{"formula": "NiPd3Ge4", "sg": "Pm", "case": "(001) in-plane biaxial strain of +1.2%", "xc": "PBEsol", "atomic volume [Å³ per atom]": 15.3}
{"formula": "cobalt monotelluride (CoTe)", "sg": "P63/mmc", "xc": "PBE", "atomic volume [Å³ per atom]": 17.5}
{"formula": "rock-salt sodium fluoride", "case": "uniaxial strain ε = -1% along [110]", "experiment": "unstrained NaF (Fm-3m): volume 12.49 Å³/atom (341 K, diffraction)", "xc": "LDA", "atomic volume [Å³ per atom]": 11.4}
{"formula": "AgCuAl3", "sg": "P3m1", "case": "-2.4% biaxial strain in the (0001) plane", "xc": "PET-OMat-S (machine-learned potential)", "atomic volume [Å³ per atom]": 16.1}
{"formula": "NaLiC2", "sg": "Imm2", "xc": "PW91", "atomic volume [Å³ per atom]": 15.5}
{"formula": "Ga3AlO6", "sg": "Cm", "case": "at 12 GPa", "xc": "PBEsol", "atomic volume [Å³ per atom]": 9.6}
{"formula": "HfSnGe4Si2O16", "sg": "Cm", "xc": "r2SCAN", "atomic volume [Å³ per atom]": 9.7}
{"formula": "Ta2VN3", "sg": "P-6", "xc": "vdW-DF2", "atomic volume [Å³ per atom]": 11.6}
{"formula": "dicesium trisulfide (Cs2S3)", "sg": "Cmc21", "experiment": "volume 34.21 Å³/atom (diffraction)", "xc": "PBEsol", "atomic volume [Å³ per atom]": 33.1}
{"formula": "SnGe2Si3N8", "sg": "Pm", "case": "at 15 GPa", "xc": "PBEsol", "atomic volume [Å³ per atom]": 10.9}
{"formula": "Ga2AlSb3", "sg": "Cc", "xc": "PBE", "atomic volume [Å³ per atom]": 29.9}
{"formula": "NbMo2CN2", "sg": "P-6m2", "case": "(11-20) in-plane biaxial strain of -0.5%", "xc": "PBEsol", "atomic volume [Å³ per atom]": 10.1}
{"formula": "TaMoSn2S8", "sg": "Pmm2", "case": "-0.5% biaxial strain in the (010) plane", "xc": "r²SCAN+D3(BJ)", "atomic volume [Å³ per atom]": 21.0}
{"formula": "rubidium tetrachlorocuprate(II) (Rb2CuCl4)", "sg": "Cmce", "case": "(001) in-plane biaxial strain of +2%", "experiment": "unstrained Rb2CuCl4 (Cmce): volume 28.70 Å³/atom (diffraction)", "xc": "SevenNet-0 (machine-learned potential)", "atomic volume [Å³ per atom]": 30.4}
{"formula": "Sc3AlB2N6", "sg": "Cm", "xc": "rev-vdW-DF2", "atomic volume [Å³ per atom]": 12.2}
{"formula": "NbMoCo4", "sg": "F-43m", "case": "(001) in-plane biaxial strain of -2.4%", "xc": "SevenNet-0 (machine-learned potential)", "atomic volume [Å³ per atom]": 12.3}
{"formula": "cubic perovskite KMnF3", "sg": "Pm-3m", "experiment": "volume 14.65 Å³/atom (293 K, diffraction)", "xc": "PBEsol", "atomic volume [Å³ per atom]": 14.4}
{"formula": "InGa2As3", "sg": "P63mc", "xc": "GFN1-xTB (tight binding)", "atomic volume [Å³ per atom]": 24.6}
{"formula": "InB2N2Sb", "sg": "Cm", "xc": "PBEsol", "atomic volume [Å³ per atom]": 15.9}
{"formula": "B2 TiCo", "sg": "Pm-3m", "case": "uniaxial strain ε = -1.5% along [111]", "xc": "AM05", "remark": "doubtful", "atomic volume [Å³ per atom]": 12.5}
{"formula": "barium boride (BaB6)", "sg": "Pm-3m", "case": "(111) in-plane biaxial strain of -1.5%", "experiment": "unstrained BaB6 (Pm-3m): volume 11.11 Å³/atom (diffraction)", "xc": "PET-OMat-S (machine-learned potential)", "atomic volume [Å³ per atom]": 10.9}
{"formula": "BFN (Ba2FeNbO6)", "sg": "Amm2", "case": "(001) in-plane biaxial strain of +1.6%", "xc": "SevenNet-0 (machine-learned potential)", "atomic volume [Å³ per atom]": 14.4}
{"formula": "Ti5Nb2C3N4", "sg": "R3m", "case": "16 GPa", "xc": "SevenNet-0 (machine-learned potential)", "atomic volume [Å³ per atom]": 9.7}
{"formula": "MgZn2S3", "sg": "P3m1", "xc": "PBEsol", "atomic volume [Å³ per atom]": 20.3}
{"formula": "Sr4Mn5As5", "sg": "Amm2", "xc": "PBE", "atomic volume [Å³ per atom]": 23.1}
{"formula": "Fe2CoPt", "sg": "Pmm2", "xc": "EAM (force field)", "remark": "doubtful: it relaxed to a cell whose proportions differ from the given one's by over 8%", "atomic volume [Å³ per atom]": 11.7}
{"formula": "BaHfH6", "sg": "C2/m", "xc": "PET-MAD-S 1.6 (machine-learned potential)", "atomic volume [Å³ per atom]": 10.1}
{"formula": "FeB-type titanium monosilicide", "case": "(010) in-plane biaxial strain of -1.5%", "xc": "MACE-MPA-0 (machine-learned potential)", "atomic volume [Å³ per atom]": 14.4}
{"formula": "Sc3In2N5", "sg": "C2/m", "xc": "PET-OMat-S+D3(BJ) (machine-learned potential)", "atomic volume [Å³ per atom]": 11.8}
{"formula": "Bi2AuCuS4", "sg": "Pm", "case": "-1.5% biaxial strain in the (001) plane", "xc": "MACE-MPA-0 (machine-learned potential)", "atomic volume [Å³ per atom]": 23.2}
{"formula": "CuWSe4", "sg": "P-1", "xc": "r2SCAN", "atomic volume [Å³ per atom]": 21.7}
{"formula": "Sn2CGe", "sg": "P-4m2", "xc": "PBE", "atomic volume [Å³ per atom]": 22.6}